DFT results

Tl4PbTe3 (I4/mcm, #140) by r2SCAN+D3 → formation energy -0.40 eV/atom
Ba2YCu4O8 (Cmmm) by revTPSS → formation energy -1.69 eV/atom
antifluorite Rb2S (Fm-3m, #225) by HSE06+D3 → formation energy -1.22 eV/atom [expt.: formation enthalpy -362 kJ/mol (298 K, thermochemical tables)]
AuBe5-type ZrNi5 (F-43m) by LAK → formation energy -0.23 eV/atom [expt.: formation enthalpy -210 kJ/mol, or -0.362 eV per atom]
cubic Laves phase HfCo2 by r2SCAN+D3 → formation energy -0.29 eV/atom [expt.: formation enthalpy -118 kJ/mol (by direct synthesis calorimetry)]
CdCl2-type NiCl2 by revPBE+D3 (remark: D3 may have made this false) → formation energy -0.72 eV/atom [expt.: formation enthalpy -305.3 kJ/mol (298 K)]
alpha-ZrW2O8 by r2SCAN+rVV10 → formation energy -2.65 eV/atom
AlB2-type ScB2 (P6/mmm, #191) by LDA → formation energy -0.92 eV/atom [expt.: formation enthalpy -307 kJ/mol (AlB2 type, solution calorimetry)]
rock-salt ScN (Fm-3m, #225) by r2SCAN+D4 → formation energy -2.27 eV/atom [expt.: formation enthalpy -75 kcal/mol (298 K)]
Cs2Sb (Pnma) by r2SCANh → formation energy -0.60 eV/atom
TaV2 Laves phase (Fd-3m, #227) by optB86b-vdW → formation energy -0.10 eV/atom
CoP3 skutterudite by r2SCAN+D3 → formation energy -0.55 eV/atom [expt.: formation enthalpy -204.7 kJ/mol (298 K, relative to white phosphorus)]